Simulation summary

* ZnBaOTe (Cmcm): r2SCAN volume per atom 23.7 Å^3/atom
* ZrHf$_3$N$_2$ (Pm): r2SCAN volume per atom 15.5 Å^3/atom
* MoMnTeO$_6$ (P2$_1$2$_1$2): r2SCAN+U+rVV10 volume per atom 13.3 Å^3/atom
* ZnFe2V3O11 (P-1): r2SCAN+U volume per atom 12.3 Å^3/atom
* La$_5$NaTe$_8$ (I$\bar{4}$): PBEsol volume per atom 31.0 Å^3/atom
* TiHg$_2$O$_4$ (P4$_3$22): HSE06 volume per atom 13.6 Å^3/atom
* Na$_2$Cs$_3$I$_5$ (Immm): r2SCAN+rVV10 volume per atom 43.5 Å^3/atom
* Ac$_3$GeSe$_2$ (Immm): r2SCAN volume per atom 33.0 Å^3/atom
* BaSi$_6$ON$_8$ (Imm2): r2SCAN volume per atom 11.9 Å^3/atom
* Ni$_5$Mn$_2$Ge (P4/mmm): r2SCAN volume per atom 11.6 Å^3/atom
* FeTlF$_3$ (Cmmm): r2SCAN+U volume per atom 14.6 Å^3/atom
* Co$_{17}$Mo$_{12}$ (R3m): r2SCAN volume per atom 13.5 Å^3/atom
* SrBa$_8$B$_6$N$_{12}$ (Pm$\bar{3}$m): r2SCAN volume per atom 18.8 Å^3/atom
* Ga$_3$InO$_6$ (Cm): HSE06 volume per atom 11.4 Å^3/atom
* InSb2Se3 (P-3m1): r2SCAN+rVV10 volume per atom 27.5 Å^3/atom
* KNa2BaFeTi3Si4O18 (P1): r2SCAN+U volume per atom 12.7 Å^3/atom
* AgCaAs (Pnma): r2SCAN volume per atom 21.6 Å^3/atom [observed: AgCaAs (P-62m): volume = 21.32 Å³/atom (diffraction)]
* TlHg$_3$Sr$_4$ (I4/mmm): r2SCAN volume per atom 31.8 Å^3/atom
* Ga$_2$MgSiN$_4$ (Pmn2$_1$): r2SCAN volume per atom 11.0 Å^3/atom
* chalcopyrite SnMgAs$_2$: HSE06 volume per atom 27.7 Å^3/atom
* Mg$_3$Se$_2$S (P$\bar{3}$m1): r2SCAN+rVV10 volume per atom 19.3 Å^3/atom
* AlCd$_2$AgTe$_4$ (I$\bar{4}$2m): HSE06+D3 volume per atom 31.3 Å^3/atom
* GaZnAgTe$_3$ (Cm): r2SCAN+rVV10 volume per atom 29.5 Å^3/atom
* Sc$_4$As$_3$S (Cmmm): r2SCAN volume per atom 19.8 Å^3/atom
* N-phase NbNaO$_3$: r2SCANh volume per atom 11.9 Å^3/atom [observed: volume = 11.93 Å³/atom (84 K, diffraction)]
* Ba$_3$Ge$_2$P$_4$ (P2$_1$/c): r2SCAN+rVV10 volume per atom 28.3 Å^3/atom
* RhSr$_2$O$_4$ (I4/mmm): r2SCAN volume per atom 13.7 Å^3/atom
* TbKGeS$_4$ (P2$_1$): r2SCAN volume per atom 25.6 Å^3/atom [observed: volume = 25.19 Å³/atom (298 K, diffraction)]
* Ba$_3$OTe$_2$ (Pnma): r2SCAN volume per atom 37.2 Å^3/atom
* Sr2Au15Sn2 (R-3m): r2SCAN volume per atom 20.6 Å^3/atom
* Sc$_4$AsSe$_3$ (Pm$\bar{3}$m): r2SCAN volume per atom 20.3 Å^3/atom
* SnHgAg$_2$Se$_2$S$_2$ (C2): r2SCAN+rVV10 volume per atom 25.9 Å^3/atom